Simulation summary

Pt₃PdGe₂Si₂ (Pm) by r²SCAN → density of states within about 0.2 eV of the Fermi energy 0.247 states/eV per atom
tetradymite-type Bi₂SeTe₂ by rev-vdW-DF2 → E_f -0.30 eV atom⁻¹; vs experimental value: formation enthalpy = -102 kJ/mol (at 298 K, by electromotive force measurements)
TaW (Cmmm), biaxially strained by -1.2% in the (001) plane by LAK → V/N 17.4 A^3/atom
Fe5Pt3Ni4 (Pm) by r²SCAN → density of states within about 0.4 eV of the Fermi energy 0.682 states/eV per atom, spin polarisation in the vicinity of the Fermi level -57.03 %, largest local magnetic moment (spin contribution) 3.177 μ_B
TiNbAlC (P-3m1), -4.5% uniaxial strain along [0001], other dimensions held by PET-OMat-S (machine-learned potential) → strain energy 27.04 meV/atom, stress along the uniaxial loading direction (positive for tension) -13.72 GPa
ZrCoBi (F-43m), -0.75% uniaxial strain along [110] by PET-OMAD-S (machine-learned potential) (remark: without LO-TO splitting) → highest-frequency Γ mode without LO–TO splitting 224 cm⁻¹
PbSiGe₆ (Amm2), uniaxial strain ∥ [010]: +0.8% by GFN1-xTB (tight binding) → V/N 26.1 A^3/atom
Sb2SeTe2, sheet by HSE06@PBE → computed min. direct gap 1.193 eV
GaSc₃O₆ (R3) by GW (G₀W₀@PBE) → computed min. direct gap 6.589 eV
Mn₂P₂O₇ (C2/m), starting from the C2 structure by LDA (remark: not the ground state) → crystal density 3.905 g/cm^3, average nearest-neighbor distance ⟨dNN⟩ 1.630 Å, length of lattice vector a 6.530 Å, lattice constant b 8.416 Å, c 4.503 Å, β (conventional cell) 102.7 °; vs experimental value: density = 3.71 g/cm³ (monoclinic, 298 K), a = 6.62, b = 8.578, c = 4.538 Å (powder, 296 K, X-ray diffraction, on the paper's own axes)
ordered WSe₀.₅Te₁.₅ (P3m1), 6 GPa by PBE0 → computed Eg 1.32 eV
ordered Sc₀.₈In₀.₂N (R-3m) by PET-OMAD-S (machine-learned potential) → elastic tensor component C44 110.1 GPa, polycrystalline Poisson's ratio ν (Hill average) 0.230, polycrystalline longitudinal elastic wave velocity vl 8.350 km s⁻¹, S-wave velocity of the polycrystalline material 4.942 km s⁻¹, Debye temperature (elastic) 723.6 K
ceria (CeO2) (Fm-3m), +3% uniaxial strain along [111] by GGA-PBE → V/N 13.7 A^3/atom; vs experimental value: unstrained CeO2 (Fm-3m): volume = 13.20 Å³/atom (diffraction)
ordered Hf₀.₅Ti₀.₅SSe, 2D slab, uniaxial strain of +1.5% parallel to the shortest primitive vector, no Poisson relaxation by PW91 → computed min. direct gap 0.240 eV
RuPdGeSi (P2₁) by BLYP (remark: doubtful: this method may have relaxed the cell to another structure than the given one) → E_f -0.19 eV atom⁻¹
BN (P-6m2) by GGA-PBEsol → V/N 5.8 A^3/atom; vs experimental value: BN (F-43m): volume = 5.91 Å³/atom (diffraction)
HfCoNi2Si4 (Pm), -2% uniaxial strain along [100] by GGA-PBEsol → distance from cobalt to the furthest atom in its first coordination sphere 2.519 Å, ⟨ε⊥⟩ 0.849 %
NiZnGe2 (P-3m1) by PET-OMat-S (machine-learned potential) → incompressibility 87 GPa
RuGe (P6₃/mmc), starting from the wurtzite structure by GGA-PBE → V/N 18.8 A^3/atom
ZrMoSi₂ (Pmmm) by PET-OMAD-S (machine-learned potential) → E_f -0.36 eV atom⁻¹
ordered InP₀.₇₅As₀.₂₅ (R-3m) by WC → density of states within about 0.2 eV of the Fermi energy 0.495 states/eV per atom
NiAs-type BaO (P6₃/mmc), biaxially strained by -1% in the (0001) plane by GGA-PBE (remark: without LO-TO splitting) → highest-frequency Γ mode without LO–TO splitting 419 cm⁻¹; vs experimental value: unstrained BaO (Fm-3m): highest zone-centre phonon = 146 cm⁻¹ (infrared TO mode)
Ge (P43212) by r²SCAN → Hill shear modulus 55.04 GPa, isotropic Young's modulus in the Voigt–Reuss–Hill (VRH) scheme 128.4 GPa, polycrystalline Poisson's ratio ν (Hill average) 0.167, theoretical Vickers hardness (Hv, empirical model) 8.311 GPa, polycrystalline longitudinal elastic wave velocity vl 4.891 km s⁻¹; vs experimental value: Ge (Fd-3m): shear modulus = 56.46 GPa, Young's modulus = 132 GPa, Poisson's ratio = 0.27 (298 K), longitudinal speed of sound = 5.41 km/s; Ge (diamond, Fd-3m): Knoop hardness = 800 kgf/mm² (298 K)
ordered Hf₀.₅Zr₀.₅O₂ (P-4m2), +1.6% [001] uniaxial strain, lateral dimensions fixed by GGA-PBE → average nearest-neighbor distance ⟨dNN⟩ 2.067 Å, distance from hafnium to the closest atom in its first coordination shell 2.062 Å, distance from hafnium to the furthest atom in its first coordination sphere 2.062 Å